{"compound": "SnSb3", "space_group": "R-3m", "method": "DFT-r2SCAN", "bulk modulus [GPa]": 32}
{"compound": "HgGaSbTe", "space_group": "Pmn2_1", "method": "r2SCAN+rVV10", "bulk modulus [GPa]": 45}
{"compound": "SrYPd", "space_group": "P21/c", "method": "DFT-r2SCAN", "bulk modulus [GPa]": 35}
{"compound": "antifluorite Na2O", "method": "r2SCAN+U", "bulk modulus [GPa]": 53, "experiment": "bulk modulus = 55.6 GPa (synchrotron powder X-ray diffraction in a diamond anvil cell)"}